DFT results

- Sc5NiN6 (P-3m1): PET-OMat-S (machine-learned potential) formation energy per atom -1.5 eV/atom
- PdPt3 (Pmmm): BLYP (remark: doubtful: it includes the strain energy of another functional's geometry) formation energy per atom 0.1 eV/atom
- InGaTe2 (P-6m2): LDA formation energy per atom -0.3 eV/atom
- Ni3Sn3In (Cm): GGA-PBE formation energy per atom -0.2 eV/atom
- Zn5Se4Te (Imm2): optB88-vdW formation energy per atom -0.7 eV/atom
- YSn2 (Fd-3m): r²SCAN formation energy per atom -0.2 eV/atom [experiment: YSn2 (Cmcm): formation enthalpy -195 kJ/mol (give or take 0.043, at room temperature, by calorimetry)]
- Cd2SbBr (P3m1): GGA-PBEsol formation energy per atom -0.2 eV/atom
- Mg2SbTe2 (P6_3/mmc): r²SCAN+D3(BJ) (remark: doubtful: it includes the strain energy of another functional's geometry) formation energy per atom -0.3 eV/atom
- Fe3Ni2 (P4/mmm): GGA-PBE (remark: doubtful) formation energy per atom 0.0 eV/atom
- TaNbN2 (P-6): PET-OMat-S (machine-learned potential) formation energy per atom -1.1 eV/atom
- CrSbO4 (Cmcm): GGA-PBEsol (remark: not the ground state) formation energy per atom -1.5 eV/atom
- ZrV2TaSi8 (C222): r²SCAN formation energy per atom -0.4 eV/atom